PBE+D3(BJ) predicts that Re2SSe3 (P-3m1) has an E_form of -0.2 eV/atom.

rev-vdW-DF2 predicts that trigonal VPt2Se6 (P-3m1) has a theoretical density of 8.108 g/cc, a mean nearest-neighbor separation of 2.531 Å, an a of 3.694 Å, a c of 15.85 Å and an average V-site bond length (6 nearest neighbors) of 2.555 Å.

rSCAN gives BaCuF4 (Cmc21) a max. atomic spin moment ms of 0.779 μ_B.

In experiments on AlN (F-43m), the highest zone-centre phonon is 646 cm⁻¹ (film, infrared spectroscopic ellipsometry). r²SCAN gives AlN (uniaxial strain ε = -0.8% along [0001]) (remark: without LO-TO splitting) a highest-frequency Γ mode without LO–TO splitting of 751 1/cm.

r2SCAN+rVV10 gives trigonal Li2InGa2As (P3m1) a mean density of states in a window of roughly ±0.2 eV centred on EF of 0.243 states/eV per atom.

HSE06@PBE gives antifluorite Na2Se (+2% biaxial strain in (110), no Poisson relaxation) a theoretical band-gap energy of 2.8 eV.

WC gives C15 LaPt2 a mean density of states in a window of roughly ±0.2 eV centred on EF of 0.392 states/eV per atom.

PET-OMAD-S (machine-learned potential) predicts that rhombohedral Li4In3GaSe8 (R3m) has a V/N of 25 Å³/atom.

GFN1-xTB (tight binding) gives NaAg3I4 (P-43m) a V/N of 37 Å³/atom.

MACE-MPA-0 (machine-learned potential) gives Ca3LaTaAl3O12 (Amm2) (remark: without LO-TO splitting) a highest-frequency Γ mode without LO–TO splitting of 827 1/cm.

Experimentally, Pt3Pb (Pm-3m) has a volume of 16.71 Å³/atom (diffraction). r²SCAN gives Cu3Au-type Pt3Pb a V/N of 17 Å³/atom.

GGA-PBE gives HgTe (P3221) (remark: doubtful) an a of 4.739 Å.